First-principles data

* HfSiO4 (R-3m), at 8 GPa: DFT-PBE volume 21.0 Å³ per atom; vs measured: HfSiO4 (I41/amd) at ambient pressure: volume 10.73 Å³/atom (diffraction)
* Sn2CGe (P3m1): DFT-PBE volume 22.6 Å³ per atom
* ZnSnN2 (R3m), -1% biaxial strain in the (0001) plane: DFT (LDA) volume 12.9 Å³ per atom
* B1 cesium iodide: PET-MAD-S 1.6+D3(BJ) (machine-learned potential) volume 56.7 Å³ per atom; vs measured: CsI (Pm-3m): volume 47.62 Å³/atom (diffraction)
* ordered In0.5Al0.5Sb (R3m, #160): DFT-PBEsol volume 31.9 Å³ per atom
* ScPb2NbO6 (Pmm2, #25), biaxially strained by -4.5% in the (010) plane: SevenNet-l3i5 (machine-learned potential) volume 13.6 Å³ per atom
* AuBiSe2 (P3m1, #156): BLYP (remark: doubtful: it relaxed to a cell whose proportions differ from the given one's by over 8%) volume 39.0 Å³ per atom
* lanthanum copper oxytelluride (P4/nmm, #129): MACE-MPA-0+D3(BJ) (machine-learned potential) volume 19.6 Å³ per atom
* KNaVF6 (F-43m, #216), biaxially strained by -1% in the (001) plane: DFT-PBEsol volume 15.2 Å³ per atom
* LaAlSi (I4_1md, #109): PBE+D3 volume 22.4 Å³ per atom
* NiZnSn2 (P-3m1, #164), biaxially strained by -1% in the (0001) plane: DFT-PBE volume 19.5 Å³ per atom
* TiNbAl6 (C2/m, #12): PET-OMat-S (machine-learned potential) volume 15.9 Å³ per atom